Computed values

Compound & Space group & Case & Method & Volume [Å³/atom] & measured \\
\hline
tetragonal Cs$_{2}$F$_{5}$Zn & No. 123 & +2% biaxial strain parallel to (001) & DFT (LDA) & 19.4 & - \\
1T-titanium(IV) telluride & No. 164 & uniaxially strained by +1% along [1$\bar{1}$00] & HSE06+D3(BJ) & 24.6 & unstrained TiTe2 (P-3m1): volume 26.76 Å³/atom (diffraction) \\